Computed values

We ran r²SCAN on ZnHgSb [P63mc] (on the lattice of ZnAuSb) (remark: doubtful) and found that its electronic density of states near the Fermi level (within about 0.2 eV) is 0.300 states/eV per atom. We ran GGA-PBEsol on CsLi3Ta4Se12 [Im-3] and found that its min. optical phonon freq. at Γ (imag. as negative) is -139.1 1/cm, its reflectance (589 nm) is 53.39 %, its RI at 589 nm is 3.229, its Im(ñ) at 589 nm is 3.135, its RI at 193 nm is 2.142 and its Im(ñ) at 193 nm is 1.351. We ran r²SCAN on CoAl$_{2}$SO$_{8}$ [Cmmm, No. 65] (+1.6% biaxial strain in the (001) plane) and found that its magnetization M is 0.1 μB/atom. When intermetallic CrFe$_{4}$Rh [F-43m, No. 216] (+0.75% biaxial strain in the (001) plane) is calculated with r²SCAN (remark: doubtful), the orbital part of the moment on the most strongly magnetic element is -0.036 Bohr magnetons, the strain energy per atom is 1.398 meV per atom and the mean in-plane stress (negative in compression) is 2.226 GPa. We ran TM on intermetallic Pd$_{10}$Au$_{2}$In$_{3}$Bi [Pmmm, No. 47] and found that its electronic density of states near the Fermi level (within about 0.4 eV) is 0.347 states/eV per atom. We ran GGA-PBEsol on intermetallic Co$_{5}$Ir$_{2}$ [C2/m, No. 12] and found that its mean Ir-site bond distance (CN = 12) is 2.525 angstrom. We ran HSE on the lead sulfide PbS [R3m, No. 160] and found that its computed electronic band gap is 2.1 eV. Measurements on PbS (Fm-3m) find a band gap of 0.4 eV (bulk). When Ge$_{3}$Sn$_{8}$C [P3m1, No. 156] is calculated with MACE-MPA-0 (machine-learned potential), the bulk modulus K is 43 GPa. We ran CHGNet 0.3.0 (machine-learned potential) on SrZnF4 [I41/a] (+1% biaxial strain in the (100) plane) and found that its mean atomic volume is 15 A^3/atom. Measurements on unstrained SrZnF4 (I41/a) find a volume of 14.42 Å³/atom (diffraction). When intermetallic Ti$_{5}$In$_{3}$ [Cmmm, No. 65] (on the lattice of Ti5Mg3) is calculated with HSE, the computed electronic band gap is 0.0 eV. When Ti2Cu3 [P4/nmm] (+3.38% shear strain between [100] and [001]) is calculated with LDA, the magnetization M is 0.0 μB/atom. We ran HSE on intermetallic Ni$_{2}$AuAgIn$_{2}$ [Amm2, No. 38] (remark: doubtful: it includes the strain energy of another functional's geometry) and found that its formation energy per atom is -0.1 eV atom⁻¹. We ran LDA on Mo6W5Ru [Immm] and found that its electronic density of states near the Fermi level (within about 0.4 eV) is 0.787 states/eV per atom. When B2 CoGa [Pm-3m] (+1.2% uniaxial strain along [001]) is calculated with r²SCAN (remark: doubtful: the average over energy may be far from the value at the Fermi level itself, and can even change the other way), the electronic density of states near the Fermi level (within about 0.2 eV) is 0.606 states/eV per atom. We ran r²SCAN on Hf4CN2 [P1] (P1 order with 75% unlike pairs) and found that its electronic density of states near the Fermi level (within about 0.4 eV) is 0.278 states/eV per atom and its ΔE vs. C2/m order is -21.26 meV per atom. When intermetallic NbMoAuAl$_{5}$ [Pmm2, No. 25] is calculated with r²SCAN, the formation energy per atom is -0.4 eV atom⁻¹.